Computed values

[r2SCAN meta-GGA] InZnON in Pca21: lattice thermal conductivity along a at 300 K by the Boltzmann equation in r2SCAN = 24.69 W/(m K), lattice thermal conductivity along b at 300 K by the Boltzmann equation in r2SCAN = 22.83 W/(m K), lattice thermal conductivity along c at 300 K by the Boltzmann equation in r2SCAN = 27.45 W/(m K), free path beyond which half of the heat is carried at 300 K by the Boltzmann equation in r2SCAN = 126.9 nm, mean lattice thermal conductivity with one isotope of each element at 300 K by the Boltzmann equation in r2SCAN = 26.06 W/(m K), share of the heat-carrying phonons' scattering that is by four-phonon collisions at 300 K by the Boltzmann equation in r2SCAN = 7.8 %
[phonons alone in r²SCAN, at 300 K] La2CuGa in Pmmn: mean free path of electrons at 300 K in r2SCAN = 2.8 nm
[r2SCAN meta-GGA] Bi4O4Se3 in Cm: shear modulus = 17 GPa, Young's modulus = 45 GPa
[perturbation theory (r²SCAN)] SbSiTe3 in R-3, temperature: 300, bands: hse06, carriers: holes, doping: 19: electronic permittivity, as AMSET was given it = 15.6
[r2SCAN meta-GGA] Zn4Mg2Sr in Immm: volume = 20.9 Å³ per atom
[HSE06 hybrid DFT] InPS4 in I-4: volume = 25.4 Å³ per atom [measured: volume = 23.87 Å³/atom (diffraction)]
[r2SCAN meta-GGA] Nb2CdBa3O9 in P-3m1: bulk modulus = 141 GPa
[r2SCAN meta-GGA] CuIn3Se5 in P1, (01-1) surface: surface energy = 0.44 J/m²
[r²SCAN+rVV10] Li2BeSiS4 in I-4: density = 2.11 g/cm³, energy above competing phases = -14 meV/atom, cohesive energy = 4.26 eV/atom
[HSE06, on the structure from r²SCAN] SrCa(O2)2 in C2: electronic permittivity in HSE06 = 2.94
[r²SCAN+rVV10] BaInSb in Pnma, (210) surface: surface energy = 0.55 J/m²
[r2SCAN meta-GGA] AgAuSe in C2/m: shear modulus = 14 GPa, Young's modulus = 37 GPa
[Meep, on r²SCAN+U with the gap of HSE06] SrCaCuP2O8 in Cm: wire-grid extinction ratio at 365 nm = 0.0 dB, wire-grid transmittance at 365 nm = 96 %
[r2SCAN meta-GGA] Y5Si3 in P63/mcm: formation energy = -0.78 eV per atom
[r2SCAN meta-GGA] Sr2LaO3 in Immm: volume = 17.1 Å³ per atom
[HSE06 hybrid DFT] InScTe3 in Cmc21: calculated band gap = 1.28 eV
[vdW-DF3-opt2] Ta3Te2 in I4/mmm: volume = 22.2 Å³ per atom
[r²SCAN+U, with HSE06's ε∞] α-MnMoO4 in C2/m: highest vibration at Γ, with the longitudinal shift = 992 cm⁻¹
[r²SCAN+rVV10] MgCaBaAs2 in Cmc21: density = 4.18 g/cm³, energy above competing phases = -34 meV/atom, cohesive energy = 3.79 eV/atom
[r²SCANh] orthorhombic ZnSiO3 pyroxene (remark: without LO-TO splitting): highest zone-center phonon frequency = 1128 cm⁻¹
[r²SCAN, for one domain at 0 K] Mn2GaPaO6 in R3: size of the longitudinal piezoelectric coefficient d along c = 8.9 pC/N
[r²SCAN+rVV10] Sb2OTe2 (101) in P4/nmm (remark: perhaps lowered by a distortion): surface energy = 0.17 J/m²
[r2SCAN meta-GGA] Nb4V2Si5 in Ibam: shear modulus = 130 GPa, Young's modulus = 323 GPa
[r2SCAN meta-GGA] In2Y5O2 in Imma: bulk modulus = 74 GPa